First-principles data

1. (110) tetragonal FeSi<sub>2</sub> surface, slab thickness = 9.5 Å: PBEsol calculated band gap 0.0 eV; vs experiment: bulk FeSi2 (beta (orthorhombic), Cmce): band gap = 0.81 eV (single crystal, 4 K, optical transmission)
2. (001) Pt<sub>4</sub>Co<sub>3</sub>Fe<sub>2</sub> surface in C2/m, slab thickness = 15.0 Å: PBEsol magnetic moment 1.4 μB per atom
3. (110) Ir<sub>2</sub>HfMg surface in P4/mmm, slab thickness = 11.4 Å: r2SCAN+SOC (remark: doubtful: it includes the strain energy of another functional's geometry) surface energy 2.2 J/m²
4. AlCo<sub>2</sub>Mn in P4/mmm: r2SCAN lattice constant a 3.991 Å, lattice constant c 2.852 Å
5. SnSe5 in C2/m, Si substituting for Sn, 1 in 6: vdW-DF2 (remark: doubtful: it includes the strain energy of another functional's geometry) substitution energy 0.2 eV
6. CdBr<sub>2</sub>, substitutional zinc impurity at the cadmium site (Zn<sub>Cd</sub>) in a sheet, site fraction 1/12: r2SCAN+rVV10 substitution energy 0.3 eV
7. W<sub>3</sub>V<sub>4</sub> in C2/m: PBEsol+DMFT largest lasting moment of a d shell in the paramagnet 0.220 μB, largest instantaneous moment of a d shell 1.842 μB, mass enhancement of the quasiparticles 1.175
8. (010) Mo<sub>2</sub>NbTa surface in Cmm2, slab thickness = 6.9 Å: HSE06 work function 4.8 eV
9. TaMo2 in P4/mmm, (110) surface, 9.0 Å film: vdW-DF3-opt1 (remark: doubtful) density of states within about 0.2 eV of the Fermi level 0.784 states/eV per atom
10. Pt<sub>2</sub>VMoSe<sub>8</sub> in P2, two-dimensional crystal, layer count 2: rVV10 largest spin moment on one atom 0.484 μB
11. Y<sub>8</sub>CP<sub>3</sub>S<sub>4</sub> in R-3m, neutral vacancy on the sulfur sublattice (V<sub>S</sub>) (site 1 of 2), supercell size: 32 atoms, reference: pure elements: SevenNet-l3i5 (machine-learned potential) formation energy 3.9 eV
12. V5RuGa2 in P-4m2, Nb substituting for V (site 1 of 2), 1 in 20: HSE06 substitution energy 0.3 eV